DFT-r2SCAN run on PtRh4 (space group I4/m) finished: atomic volume = 14.0 Å³ per atom
DFT-r2SCAN run on MoRuCN (space group Amm2) finished: length of lattice vector a = 2.912 Å, b-axis length = 5.584 Å, c lattice constant = 9.894 Å, D_calc = 9.210 g/cm3, average nearest-neighbor distance ⟨dNN⟩ = 2.095 Å
DFT-PBEsol run on Nb2Hf (space group Cmmm) finished: lowest optical phonon frequency at Γ (imaginary shown as negative) = 75.23 cm^-1
DFT-PBEsol run on TiV2Ga3 (space group Cmmm), +2.4% uniaxial strain along [010] (remark: without LO-TO splitting) finished: highest phonon wavenumber at q = 0 (without LO–TO splitting) = 317 cm^-1
vdW-DF2 run on PbO (space group P63mc) finished: lowest optical phonon frequency at Γ (imaginary shown as negative) = 13.71 cm^-1
DFT-r2SCAN run on Cd2GeSiAs4 (space group I-4) (remark: without LO-TO splitting) finished: highest phonon wavenumber at q = 0 (without LO–TO splitting) = 376 cm^-1
DFT-PBEsol run on Pb3CdS2Se2 (space group Pmm2) finished: atomic volume = 25.5 Å³ per atom
RPA@r2SCAN run on Ag2CdPt (space group P4mm) finished: ΔEf = -0.13 eV per atom
DFT-HSE06 run on AlMoTi2N2 (space group Imm2), pressure: 4 GPa finished: calculated band gap = 0.00 eV
DFT-r2SCAN run on Zn4Cu6VTa (space group I4/mmm) finished: DOS near EF (about ±0.4 eV) = 0.461 states/eV per atom, highest Γ-point phonon frequency of the simulation cell = 275.9 cm^-1
PET-MAD-S 1.6 (machine-learned potential) run on Rh6MgSi4 (space group P-6m2) finished: bulk modulus = 193 GPa
DFT-r2SCAN run on Hf4CuN2S (space group P-6m2) finished: ΔEf = -1.30 eV per atom
DFT-r2SCAN run on Al4C2SSe (space group I-4) finished: ΔEf = -0.68 eV per atom
LAK run on ZrSi2Ge3 (space group P3m1) finished: ΔEf = 0.21 eV per atom
DFT-HSE06 run on PbGaTi4 (space group P-6m2) finished: atomic volume = 17.4 Å³ per atom
B1WC run on RhAgRb2F6 (space group Fm-3m) finished: calculated band gap = 3.36 eV
DFT-r2SCAN run on ZnCuSr2O4 (space group P4/mmm), +2% (001) biaxial strain, out-of-plane dimension fixed finished: DOS near EF (about ±0.2 eV) = 0.091 states/eV per atom, strain energy Es = 8.674 meV per atom, mean biaxial stress (tension positive) = 4.166 GPa
GFN1-xTB (tight binding) run on cubic BAs (space group F-43m), +2% uniaxial strain along [001], other dimensions held finished: calculated band gap = 1.18 eV [lab value: unstrained BAs (zincblende, F-43m): band gap 1.83 eV (single crystal, UV-Vis transmission)]
PET-OMat-S (machine-learned potential) run on Ga3Sc4N7 (space group R3m) finished: atomic volume = 10.8 Å³ per atom
PBEsol+SOC run on CoMoNb2 (space group P4/mmm), +3.6% uniaxial strain parallel to [001] finished: total magnetic moment per atom = 0.28 μ_B/atom
DFT-HSE06 run on scheelite-type YVO4 (space group I41/a) finished: calculated band gap = 4.49 eV [lab value: YVO4 (zircon, I41/amd): band gap 3.8 eV (single crystal, optical absorption and reflectance)]
DFT-r2SCAN run on CuPN2 (space group I-42d), -0.8% isotropic strain within the (110) plane finished: lowest optical phonon frequency at Γ (imaginary shown as negative) = 115.9 cm^-1, relative permittivity εr (electronic contribution, averaged over directions) = 6.060, mean long-wavelength refractive index = 2.462
PET-MAD-S 1.6 (machine-learned potential) run on CsRb3Na4Se2Te2 (space group I4mm) finished: bulk modulus = 19 GPa
MACE-MPA-0+D3(BJ) (machine-learned potential) run on La8Se11S (space group Pm) finished: Hill shear modulus = 31.78 GPa, E_VRH = 82.13 GPa, highest Γ-point phonon frequency of the simulation cell = 233.2 cm^-1, ΔH_mix relative to La2S3 (Pnma) and La2Se3 (Pnma) = 1.370 meV per atom, ν_VRH = 0.292, polycrystalline longitudinal sound velocity = 4.189 km s⁻¹
LDA (VWN) run on TiZrTaSe6 (space group P3m1) finished: DOS near EF (about ±0.2 eV) = 0.408 states/eV per atom
RS-DDH run on Zn4MgS3Te2 (space group Imm2), under uniaxial strain of +2% in the [100] direction, other dimensions fixed finished: calculated band gap = 2.17 eV
DFT-HSE06 run on L12 Ni3Ge, -3% isotropic strain within the (111) plane finished: lowest optical phonon frequency at Γ (imaginary shown as negative) = 149.8 cm^-1
PBEsol+SOC run on Ga3GdO6 (space group R3), +1.2% uniaxial strain parallel to [0001] finished: total magnetic moment per atom = 0.70 μ_B/atom
DFT-PBEsol run on AgAu5Cd2 (space group I4/mmm) finished: bulk modulus = 141 GPa
PET-MAD-S 1.6 (machine-learned potential) run on CdInAlO4 (space group Imma) finished: Hill shear modulus = 59.71 GPa, E_VRH = 159.4 GPa, ν_VRH = 0.335, polycrystalline longitudinal sound velocity = 6.198 km s⁻¹, polycrystalline transverse sound velocity = 3.087 km s⁻¹, Debye characteristic temperature from elastic data = 449.8 K
DFT-r2SCAN run on MgLaNi2Ge2 (space group P-3m1), on the lattice of MgLaNi2Si2 finished: product of resistivity and electron mean free path along the c direction = 17.89 10⁻¹⁶ Ω m²
DFT-r2SCAN run on Rh4As4Te3S (space group Cm) finished: lowest optical phonon frequency at Γ (imaginary shown as negative) = 109.6 cm^-1